Compound & Space group & System & experimental value & Theory & Remark & Result \\
\hline
Ti$_2$NbSi$_2$ & #127 & - & - & r²SCAN+SOC & - & volume 15.3 Å³/atom \\
C40 NbSi$_2$ & #181 & - & volume 14.60 Å³/atom (diffraction) & WC & - & volume 14.5 Å³/atom \\
CdHg$_2$S$_2$Se & #5 & - & - & DFT-r2SCAN & - & hole mass (harmonic mean over directions) 0.833 m_e \\
Ir$_3$PtSi$_4$ & #123 & - & - & DFT-r2SCAN & - & density of states within about 0.2 eV of the Fermi level 0.509 states/eV per atom \\
GaAl2As3 & I-4m2 & at 1 GPa & - & vdW-DF2 & - & calculated smallest direct gap 0.625 eV \\
Ge$_4$SF$_6$ & #146 & P = 4.5 GPa & - & rVV10 & without LO-TO splitting & top optical phonon 421 cm-1 \\
ZrZn$_5$ & #10 & - & - & r²SCAN+SOC & - & density of states within about 0.4 eV of the Fermi level 0.363 states/eV per atom \\
YGaO2S & P4mm & - & - & DFT-r2SCAN & - & mean electron mass 0.27 m_e \\